Simulation summary

| Crystal | Symmetry | System | measured | Method | Remark | Result |
|---|---|---|---|---|---|---|
| Zr3TiS8 | Amm2 | - | - | r²SCAN | - | theoretical energy band gap 0.8 eV |
| ordered Ge$_{0.3125}$Si$_{0.6875}$ | Pm | +2% biaxial strain in the (010) plane | - | r2SCAN0 | - | theoretical minimum direct band gap 1.835 eV |
| Cd$_{4}$ZnHgTe$_{6}$ | Pm | +1.5% uniaxial strain along [010] | - | PBEsol | - | atomic volume 33 Å³ per atom |
| magnesium alanate (MgAl$_{2}$H$_{8}$) | - | sheet | - | PBEsol | - | lattice constant a 5.223 angstrom; thickness d from the bottommost to the topmost atom 6.791 angstrom |
| CaAgAs | P6$_{3}$/mmc | +3% uniaxial strain along [11-20] | - | SevenNet-l3i5 (machine-learned potential) | - | strain energy 4.358 meV/atom; σ$_{uniaxial}$ (tensile > 0) 2.042 GPa |
| Ca$_{3}$ZrCAs$_{2}$ | P$\bar{6}$m2 | - | - | r²SCAN | - | D(E) averaged from about 0.2 eV below to about 0.2 eV above E$_{F}$ 0.304 states/eV per atom |
| tin monoxide (SnO) | F$\bar{4}$3m | - | - | SevenNet-0 (machine-learned potential) | doubtful: it includes the strain energy of another functional's geometry | energy difference ΔE with respect to the Cmc21 phase 326.8 meV/atom |
| barium magnesium niobate (Ba$_{3}$MgNb$_{2}$O$_{9}$) | P$\bar{3}$m1 | at 10 GPa | - | PBEsol | - | effective mass of electrons 0.68 m_e |
| copper indium sulfide (CuInS$_{2}$) | Pmn2$_{1}$ | - | - | PET-MAD-S 1.6 (machine-learned potential) | - | wavenumber of the lowest-lying optical phonon at the Brillouin zone centre (negative if imaginary) 50.70 cm-1 |
| WPtS$_{2}$Se$_{2}$ | P$\bar{3}$m1 | - | - | PBE | doubtful: it includes the strain energy of another functional's geometry | ΔH$_{f}$ -0.3 eV atom⁻¹ |
| alpha-CdSO4 | Pmn21 | - | volume 12.12 Å³/atom (diffraction) | PBE | - | atomic volume 13 Å³ per atom |
| ordered Ba$_{0.5}$Sr$_{0.5}$TiO$_{3}$ | Fm$\bar{3}$m | +1.2% biaxial strain in the (001) plane | Ba0.5Sr0.5TiO3 (alloy, Pm-3m): smallest direct gap 3.96 eV (film, optical transmittance) | PBEsol | - | theoretical minimum direct band gap 1.746 eV |
| Ba$_{3}$Hf$_{2}$SnO$_{9}$ | P4/mmm | - | - | PBEsol | - | atomic volume 14 Å³ per atom |
| Hf$_{3}$Cu$_{4}$Ge$_{2}$ | P$\bar{6}$2m | - | - | r²SCAN | - | lattice constant a 6.330 angstrom; lattice constant c 3.979 angstrom; crystallographic density D$_{x}$ 11.25 g/cm³; mean nearest-neighbor separation 2.513 angstrom; minimum first-shell distance around Hf 2.602 angstrom; longest Hf bond length in the first coordination shell 3.312 angstrom |
| platinum ditelluride (PtTe$_{2}$) | P$\bar{3}$m1 | -2% biaxial strain in the (10-10) plane | - | PBE+D3(BJ) | doubtful | avg. Fermi velocity v$_{F}$ 5.491 10⁵ m/s |
| W$_{3}$TaFe$_{8}$ | P3m1 | - | - | SevenNet-0 (machine-learned potential) | without LO-TO splitting | top zone-centre optical mode 390 cm-1 |